compound	space group	case	functional	remark	result	expt.
Ru2SrO6	P63/mcm	(10-11)-oriented surface, 4.1 Å thick layer	mBEEF	-	CBM depth below vacuum 5.85 eV	-
Pt5Ti5Ge3Si2	Imm2	neutral platinum on the silicon site, 30-atom supercell, referenced to the pure elements	HSE06	doubtful: it includes the strain energy of another functional's geometry	energy of formation 2.85 eV	-
CdIn2SeTe3	P1	neutral In-on-Se antisite, 35-atom cell, from the pure elements	BEEF-vdW	doubtful: it includes the strain energy of another functional's geometry	energy of formation 2.26 eV	-
PdPbF6	R-3	Br substituting for F, 1 in 24	SevenNet-0 (machine-learned potential)	-	ΔE_sub 1.68 eV	-
ZnTe	P6422	(11-20) surface, 5.0 Å film	HISS	-	computed band gap 2.10 eV	bulk ZnTe (F-43m): band gap 2.28 eV (298 K)
Pt3Co	Pmmm	-	PBEsol	-	bulk modulus B_0 266 GPa	-
zircon VLuO4	-	cadmium substituting for lutetium, on 1 of 8 sublattice sites	vdW-DF2	-	total magnetic moment per cell 0.936 μ_B; highest spin moment of any atom 0.054 μ_B	-
Cr2HgO4	I41/amd	-	HSE06	-	computed largest energy gap near the Fermi level 2.871 eV; computed E_gap (HOMO-LUMO) 2.871 eV; highest spin moment of any atom 2.877 μ_B	Cr2HgO4 (Fd-3m): ordered moment 1.74 μB (for Cr, assuming a single magnetic phase, at a low temperature, by neutron diffraction, on a polycrystal)
Ag3CuBa2O4	C2/m	-	MS2	doubtful: it includes the strain energy of another functional's geometry	heat of formation -1.26 eV per atom	-
Au2ZnGa2	P-3m1	(0001) surface, 5.3 Å film	r²SCAN	-	surface energy γ 0.56 J/m²	-
TaIr2Ga	-	(100) film, about 8 Å thick ({110} on the underlying tetragonal axes), with Cd for the outermost Ga	PBEsol	-	vacuum work function 4.81 eV	-
MgV4AlC2	P-6m2	neutral C vacancy, 32-atom cell	optB88-vdW	-	electronic DOS in a window of about ±0.4 eV centered on the Fermi energy 0.784 states/eV per atom	-
RuSn	Pm-3m	neutral Sn vacancy, 32-atom cell	r²SCAN	-	total magnetic moment per cell 0.000 μ_B; highest spin moment of any atom 0.000 μ_B	-
CrInScF6	C2	neutral fluorine self-interstitial, 27-atom simulation cell	optPBE-vdW	-	computed E_gap (HOMO-LUMO) 0.491 eV	-
FeNaH3	P63/mmc	(11-20)-oriented surface, 5.0 Å thick layer	HSE06	doubtful: the cells may be in different spin or electronic states, so their differences needn't come from the stated change	net magnetic moment μ 0.40 μB/atom	-
MoTa3	I4/mmm	neutral tantalum on the molybdenum site, Mo-rich case, periodic cell with 32 atoms	PET-OMat-S (machine-learned potential)	-	energy of formation 0.35 eV	-